First-principles data

Mo₅Bi₁₄O₃₆ (space group C2) by r²SCAN => magnetization M 0.0 Bohr magnetons per atom
YAl31C16Se8S8 (space group P1) by r²SCAN => magnetization M 0.0 Bohr magnetons per atom
GaPtZr (space group P6̄2c) by r²SCAN => bulk modulus B_0 170 GPa
Cu₂GeSeS₂(112) surface (space group Imm2) by r²SCAN+rVV10 => surface energy per unit area 0.6 J/m²
GaTi₄C₂ (space group Cmcm) by r²SCAN (remark: −1.43 eV on another face) => DFT-r2SCAN adsorption energy of atomic hydrogen -1.16 eV
GaPdY₂ (space group Pmma) by r²SCAN (remark: the magnetic order is undecided) => magnetization M 0.1 Bohr magnetons per atom
PbNiY (space group P6₃mc) by r²SCAN => volume 22 Å³/atom
InCd₂LiTe₄ (space group I4̄2m) by the study of doping limits (r²SCAN, against HSE06's band edges) => depth of the n-type pinning level below the bottom of the conduction band 0.38 eV, E_F − E_V at the p-type doping limit 0.59 eV
anti-Ruddlesden-Popper Sr4P2O (space group I4/mmm) by r²SCAN => electronic dielectric permittivity ε_el (r2SCAN meta-GGA) 6.33
Fe₅Mn₂₄(001) surface (space group Fmm2) by RPBE (remark: relaxed again into space group I-43m, with a volume 17% smaller than its try's) => O adsorption energy (RPBE) -1.42 eV, C adsorption energy (RPBE) 0.98 eV, DFT-RPBE ΔΔE_ads(C − O) 2.39 eV
Ag₅Pd₃ (space group R3̄m) by r²SCAN => shear modulus of elasticity 42 GPa, Young's modulus 114 GPa
WCrB (space group Pnma), (210) surface by the study of adsorption in HSE06+D4 (starting from r²SCAN's structures) => HSE06+D4 adsorption energy of hydrogen -1.22 eV
B20 RhGe (space group P2₁3) by r²SCAN => volume 15 Å³/atom [experimental value: RhGe (Pnma): volume = 15.01 Å³/atom (diffraction)]
SnZnCuAgTe₄ (space group I4̄) by HSE06 => N_v*K* for holes (HSE06) 0.8, minimum effective mass of holes over all directions at the HSE06 level 0.41 mₑ, largest principal hole effective mass (HSE06) 0.41 mₑ, minimum vertical separation between the two highest valence bands near the VBM (HSE06) 0.05 eV, assured HSE06 complexity factor for holes 0.8, assured DOS mass m_d* for holes from HSE06 0.37 mₑ
ZnAgSmP₂ (space group P3m1) by HSE06 => density 6.40 g/cm^3, decomposition energy ΔE_d (compound minus competing phases) 34 meV/atom
Al₅ZnTi₄ (space group P4/m) by r²SCAN => shear modulus of elasticity 85 GPa, Young's modulus 206 GPa
Ga₂Th(110) surface (space group I4₁/amd) by PBEsol => surface energy per unit area 1.4 J/m²
AgCu₂La₂ (space group Cmmm) by r²SCAN => shear modulus of elasticity 17 GPa, Young's modulus 46 GPa
Y3Pd2Ag3 (space group Cmcm), (113) surface by r²SCAN+rVV10 => surface energy per unit area 1.4 J/m²
ordered Mg₀.₅Hg₀.₂₅Cd₀.₂₅Se (space group I4̄2m) by r²SCAN+rVV10 => magnetization M 0.0 Bohr magnetons per atom
YCrB₂O₆ (space group R3̄) by HSE06 => E_form -2.8 eV atom⁻¹
Zr₂PSe₂ (space group R3̄m) by r²SCAN+D4 => magnetization M 0.0 Bohr magnetons per atom
MgTe (space group Fm3̄m) by HSE06 => theoretical bandgap energy 1.1 eV [experimental value: MgTe (phase not stated): band gap = 3.6 eV]
RhGeTe₄ (space group C2/m) by r²SCAN+D4 => depth of the highest occupied state below the vacuum level in an isolated layer 5.15 eV, work function difference ΔΦ between the two faces of a free-standing layer 0.00 eV, theoretical E_g(monolayer) − E_g(bulk) 0.00 eV, 2D magnetization M_2D of a freestanding layer 0 μB per nm², energy cost of exfoliation per unit area (ΔE_exf) 27.7 meV/Å²